Computed values

HSEsol predicts that phenacite (Be2O4Si) has a calculated minimum direct band gap of 7.94 eV. As measured, it has a band gap of 8.5 eV (single crystal, 300 K, estimate from VUV reflection and luminescence excitation spectra).

LC-ωPBE predicts that stibnite Sb2S3 in Pnma (on the r2SCAN+rVV10 structure) has a calculated minimum direct band gap of 5.99 eV. Experimentally, it has a smallest direct gap of 1.72 eV (single crystal, direct, optical absorption).

LAK gives cubic La2O7Zr2 in Fd-3m a calculated minimum direct band gap of 4.66 eV.

HSE06 with spin-orbit coupling predicts that layered CoLiO2 in R-3m (structure from r2SCAN with a Hubbard U correction) has a calculated minimum direct band gap of 4.32 eV.

r²SCAN0 predicts that hexagonal B12Ga3IK3S12Sm in P6322 (r2SCAN-optimized structure) (remark: 4f levels left out) has a calculated minimum direct band gap of 4.34 eV. In the lab, B12Ga3IK3S12Sm (P6322) shows an optical gap of 2.35 eV (diffuse reflectance).

HSE06 gives paraelectric CsH2O4P a calculated minimum direct band gap of 7.01 eV.

G0W0@PBE gives orthorhombic B3NO10Pb3 in Pnma (r2SCAN-optimized structure) a calculated minimum direct band gap of 5.57 eV.

r²SCANh gives monoclinic Hg3S4Tl2 in C2/c a calculated minimum direct band gap of 2.68 eV.

optB86b-vdW predicts that wulfenite (MoO4Pb) in I41/a has a calculated minimum direct band gap of 2.77 eV.

HSE06+D3 gives cubic O8Te3Zr in Ia-3 a calculated minimum direct band gap of 5.13 eV.

PBE+D3 gives orthorhombic CaNO2Ta in Pmc21 a calculated minimum direct band gap of 1.70 eV. Measurements on CaNO2Ta (orthorhombic perovskite, Pnma) find a band gap of 2.4 eV (powder, diffuse reflectance).

LC-ωPBE gives yellow-phase CsSnI3 in Pnma (on the r2SCAN+rVV10 structure) a calculated minimum direct band gap of 6.99 eV.

r²SCANh gives tetragonal Ba4Ga5LiSe12 in P-421c a calculated minimum direct band gap of 3.00 eV.

TASK gives tetragonal InPS4 in I-4 (r2SCAN-optimized structure) a calculated minimum direct band gap of 3.48 eV. Experimentally, it has a band gap of 3.44 eV.

an optimally tuned hybrid with spin-orbit coupling predicts that monoclinic Cu3KS2 in C2/m (r2SCAN-optimized structure) has a calculated minimum direct band gap of 1.84 eV. Experiment gives it a band gap of 1.46 eV (powder, UV-vis absorption).

r²SCANh gives Mg2GeSe4 in Pnma (on the r2SCAN structure) a calculated minimum direct band gap of 2.59 eV. When it is measured, the band gap is 2.02 eV (orthorhombic, single crystal).